C8H6Cl2O2 (P-1): theory against experiment

Volume
- calculated, r²SCAN+rVV10: 10.88 Å³/atom
- lab: 11.51 Å³/atom (150 K, diffraction)